Hf8C4N [R-3m], (0001) face
functional: r2SCAN
work function: 4.63 eV

ReSi [P213], (210) surface
functional: r2SCAN
work function: 4.88 eV

Ti3Nb2C4 [C2/m], (0 1 0) face
functional: r2SCAN
work function: 3.79 eV

Co2AuTe4 [C2/m], (1 1 -4) face, ISPIN = 1
functional: r²SCAN+rVV10
work function: 4.92 eV

ScFeC2 [P4/nmm], (1 1 1) face, ISPIN = 1
functional: r2SCAN
work function: 4.07 eV

VO2(B) [C2/m], (001) surface
functional: r²SCAN+U
work function: 6.20 eV
measured: VO2 (P21/c): work function 4.81 eV

Lu2In [P63/mmc], (10-10) surface
functional: r²SCAN+rVV10
work function: 3.68 eV

Mn2Pd3Sn [C2/m], (102) surface
functional: r2SCAN
work function: 4.37 eV

GeSe [Cmcm], (0 1 0) face
functional: r²SCAN+D4
work function: 4.76 eV
measured: GeSe (Pnma): work function 5.27 eV (photoemission)

cubic Laves phase YIr2, (3 3 1) face
functional: r2SCAN
work function: 3.60 eV

Y5Ir2O12 [C2/m], (1 1 -2) face
functional: r²SCAN+rVV10
work function: 4.60 eV

Fe5Co6Al [Immm], (1 2 3) face
functional: r2SCAN
work function: 4.87 eV